Crystal, Space group, System, Theory, Remark, V/N [Å³ per atom], measured
PtO2F, C2221, -, DFT-r2SCAN, -, 13.4, -
Ni2AuSn, F-43m, -, DFT (LDA), -, 14.2, -
monoclinic germanium arsenide, "C2/m, #12", -, r2SCAN+rVV10, -, 23.5, -
lanthanum lutetium oxide, "P3m1, #156", -, DFT-PBEsol, -, 14.3, -
ordered MgS₀.₅Se₀.₂₅Te₀.₂₅, "P3m1, #156", -, DFT-PBEsol, -, 25.8, -
BaAg₂, "P6/mmm, #191", -, MS2, -, 29.4, "BaAg2 (Imma): volume 27.99 Å³/atom (293 K, diffraction)"
Gd2CN2O2, P-3m1, -0.75% biaxial strain in the (0001) plane, DFT-r2SCAN, -, 14.4, -
GeSi₅, "C222, #21", "(001) biaxial strain, ε = -1.5%", Tersoff (force field), -, 20.1, -
C₄H₅NO₃, "P2₁2₁2₁, #19", under 2 GPa, SevenNet-0+D3(BJ) (machine-learned potential), -, 8.2, "C4H5NO3 (P212121) at ambient pressure: volume 9.41 Å³/atom (133 K, diffraction)"
C₃H₇NO₂, "P1̄, #2", under 1 GPa, DFT (LDA), -, 7.5, C3H7NO2 (P-1) at ambient pressure: volume 9.91 Å³/atom (diffraction)
La₁₀Ag₈ZnPt, "I4/mmm, #139", -, SevenNet-0 (machine-learned potential), -, 27.5, -
CuMoF₆, "P3̄, #147", -, DFT-PBEsol, -, 13.4, -
ordered In₀.₅Al₀.₅Sb₀.₅As₀.₅, "P3m1, #156", -, DFT (LDA), -, 27.8, -
Ti₃SSe₅, "Cm, #8", -, rev-vdW-DF2, -, 21.0, -
SnPt₃Se₈, "C2/m, #12", -, r2SCAN+D3(BJ), -, 22.7, -
tetragonal LuLF, -, relaxed from I41/a, SevenNet-0+D3(BJ) (machine-learned potential), -, 11.5, -
Ti₂Sn₃, "Fdd2, #43", -, DFT-PBEsol, -, 20.7, -
In₃Al₄AsSb₆, "R3m, #160", -, DFT-PBEsol, -, 30.7, -
AuScO₂, "R3̄m, #166", -, B3LYP, -, 14.3, -
Hf₃GeN, "Cmcm, #63", "(100) biaxial strain, ε = -0.8%", PET-MAD-S 1.6 (machine-learned potential), -, 15.9, -
beta-HgS, F-43m, -, AM05, -, 26.2, volume 25.05 Å³/atom (diffraction)
SrAg₂Si₂, "I4/mmm, #139", "(001) biaxial strain, ε = -1%", PET-OMAD-S (machine-learned potential), -, 19.3, unstrained SrAg2Si2 (I4/mmm): volume 20.11 Å³/atom (diffraction)
Ba6NiMn, P-31c, -, DFT-PBEsol, not the ground state, 45.6, -
Tl₂PdHg₂Cl₈, "C2/m, #12", -, rVV10, -, 26.9, volume 27.05 Å³/atom (diffraction)